DFT results

Q: What does DFT (PBEsol) give for the Mn_Mg defect in B2 MgTb (12.5% Mn)?
A: The average DOS within approximately ±0.4 eV of the Fermi level is 3.842 states/eV per atom, the spin polarization ratio near the Fermi energy is -74.62 %, the total spin magnetic moment of the cell is 51.55 μB and the maximum atom-resolved spin moment is 5.885 μB.

Q: What does SOGGA give for Al3NiPtRu (space group P4mm)?
A: The average DOS within approximately ±0.4 eV of the Fermi level is 0.326 states/eV per atom.

Q: What does mBEEF give for the Ca_Ba defect in Ba2Cu6P3 (space group P-62m) (1 in 6)?
A: The average DOS within approximately ±0.4 eV of the Fermi level is 0.186 states/eV per atom.

Q: What does PBEsol+U give for In5PdY3 (space group P-62m)?
A: The average DOS within approximately ±0.4 eV of the Fermi level is 0.346 states/eV per atom.

Task: estimate the DFT-LDA result for the P_N defect in CNZr6 (space group P-31c) (1 in 4).
Answer: average DOS within approximately ±0.4 eV of the Fermi level 0.920 states/eV per atom

Q: What does DFT (PBEsol) give for ZrSc5Fe4Cu2 (space group I4/mmm) (remark: doubtful: the average over energy may be far from the value at the Fermi level itself, and can even change the other way)?
A: The average DOS within approximately ±0.4 eV of the Fermi level is 0.832 states/eV per atom.

Task: estimate the DFT (PBEsol) result for the Sn_Ga defect in GaNi9Sr2 (space group Cmmm) (1 in 4).
Answer: average DOS within approximately ±0.4 eV of the Fermi level 1.319 states/eV per atom, spin polarization ratio near the Fermi energy -21.68 %, total spin magnetic moment of the cell 6.647 μB and maximum atom-resolved spin moment 0.366 μB

Task: estimate the DFT (PBEsol) result for Pd9In2Sb (space group P4/mmm).
Answer: average DOS within approximately ±0.4 eV of the Fermi level 0.604 states/eV per atom

Task: estimate the hybrid DFT (HSE06) result for AlMo14W (space group P4/mmm).
Answer: average DOS within approximately ±0.4 eV of the Fermi level 0.442 states/eV per atom

Task: estimate the DFT (r2SCAN) result for W substituting for Ta in Ta2Pd9Zn (space group P4/mmm) (1 in 8).
Answer: average DOS within approximately ±0.4 eV of the Fermi level 0.502 states/eV per atom

Task: estimate the rev-vdW-DF2 result for the Ta_Nb defect (site 1 of 2) in NbSe2 (space group P6_3/mmc) (1 in 12).
Answer: average DOS within approximately ±0.4 eV of the Fermi level 0.644 states/eV per atom

Task: estimate the DFT (PBEsol) result for CuMgO4Si (space group Imma).
Answer: average DOS within approximately ±0.4 eV of the Fermi level 0.413 states/eV per atom, spin polarization ratio near the Fermi energy -68.55 % and maximum atom-resolved spin moment 0.582 μB

Q: What does DFT (r2SCAN) give for CoFe3 (space group Cmmm)?
A: The average DOS within approximately ±0.4 eV of the Fermi level is 0.449 states/eV per atom, the spin polarization ratio near the Fermi energy is -40.88 % and the maximum atom-resolved spin moment is 2.873 μB.

Q: What does DFT (r2SCAN) give for a neutral N vacancy (site 3 of 5) in Nb5WCN5 (space group Cm) (36-atom cell)?
A: The average DOS within approximately ±0.4 eV of the Fermi level is 0.241 states/eV per atom.

Q: What does DFT (PBEsol) give for Nb2CoNi3 (space group P63/mmc)?
A: The average DOS within approximately ±0.4 eV of the Fermi level is 1.396 states/eV per atom, the spin polarization ratio near the Fermi energy is -1.28 % and the maximum atom-resolved spin moment is 0.608 μB.

Q: What does DFT (r2SCAN) give for Sb substituting for Sn in Au4Sn3 (space group I-43d) (1 in 12)?
A: The average DOS within approximately ±0.4 eV of the Fermi level is 0.349 states/eV per atom.

Task: estimate the hybrid DFT (HSE06) result for Ga substituting for Al (site 6 of 9) in Pt4Cu2Al9 (space group P3m1) (1 in 27).
Answer: average DOS within approximately ±0.4 eV of the Fermi level 0.162 states/eV per atom

Q: What does DFT (PBEsol) give for the neutral Zr_Ti defect (site 1 of 2) in N2Ti4Zr (space group R-3m) (28-atom cell)?
A: The average DOS within approximately ±0.4 eV of the Fermi level is 0.875 states/eV per atom.

Task: estimate the rVV10 result for the P_Se defect (site 4 of 6) in ordered PtSe1.2Te0.8 (space group P3m1) (1 in 18).
Answer: average DOS within approximately ±0.4 eV of the Fermi level 0.333 states/eV per atom

Q: What does r2SCAN+SOC give for the Bi_Si defect in Si2TaZr2 (space group P4/mbm) (12.5% Bi) (remark: doubtful: the average over energy may be far from the value at the Fermi level itself, and can even change the other way)?
A: The average DOS within approximately ±0.4 eV of the Fermi level is 0.400 states/eV per atom.

Task: estimate the hybrid DFT (HSE06) result for the neutral Y_i defect in Pd9Y2Zr (space group P4/mmm) (24-atom cell).
Answer: average DOS within approximately ±0.4 eV of the Fermi level 0.153 states/eV per atom

Q: What does DFT (r2SCAN) give for the In_Si defect (site 4 of 4) in ordered Sn0.4Ge0.2Si0.4 (space group Imm2) (12.5% In)?
A: The average DOS within approximately ±0.4 eV of the Fermi level is 0.135 states/eV per atom.

Measurements on FeO (Fm-3m) find an ordered moment of 4.03 μB (for Fe, for the composition Fe₀.₉₉O, at 8 K, by neutron diffraction, on a powder).
Task: estimate the LAK result for FeO (space group Fm-3m).
Answer: average DOS within approximately ±0.4 eV of the Fermi level 0.641 states/eV per atom, spin polarization ratio near the Fermi energy -99.80 % and maximum atom-resolved spin moment 3.700 μB

Task: estimate the r2SCAN+SOC result for the neutral Ca_Ir defect in BCa3Ir2 (space group C2/c) (24-atom cell).
Answer: average DOS within approximately ±0.4 eV of the Fermi level 0.468 states/eV per atom

Task: estimate the r2SCAN+SOC result for the Sb_S defect (next to 3 Nb) in a sheet of Nb2NiS4Se2 (1 in 12).
Answer: average DOS within approximately ±0.4 eV of the Fermi level 0.262 states/eV per atom

Q: What does hybrid DFT (HSE06) give for Mn substituting for Ir in IrO2 (space group P42/mnm) (1 in 8) (remark: doubtful: the cells may be in different spin or electronic states, so their differences needn't come from the stated change)?
A: The average DOS within approximately ±0.4 eV of the Fermi level is 0.113 states/eV per atom.

Task: estimate the DFT (PBEsol) result for the neutral V_N defect in CoLa2NNi (space group P4/mmm) (30-atom cell).
Answer: average DOS within approximately ±0.4 eV of the Fermi level 0.707 states/eV per atom

Task: estimate the DFT (PBEsol) result for the Ag_Mg defect in AsMg2Ni3 (space group P6_3/mmc) (1 in 12).
Answer: average DOS within approximately ±0.4 eV of the Fermi level 0.527 states/eV per atom

Task: estimate the DFT-LDA result for Fe2Pd5 (space group P-1).
Answer: average DOS within approximately ±0.4 eV of the Fermi level 0.845 states/eV per atom, spin polarization ratio near the Fermi energy -56.82 % and maximum atom-resolved spin moment 3.134 μB

Q: What does DFT (r2SCAN) give for the S_Te defect (6-fold site) in Sb8Te3 (space group C2/m) (1 in 9) (remark: doubtful)?
A: The average DOS within approximately ±0.4 eV of the Fermi level is 0.154 states/eV per atom.

Q: What does HSEsol give for the neutral H_i defect in Ni2Pt2W (space group C2/m) (30-atom cell)?
A: The average DOS within approximately ±0.4 eV of the Fermi level is 0.462 states/eV per atom.

Q: What does HSEsol give for Ge substituting for Sn in La2Pt3Al4Sn (space group P-4m2) (1 in 4)?
A: The average DOS within approximately ±0.4 eV of the Fermi level is 0.477 states/eV per atom.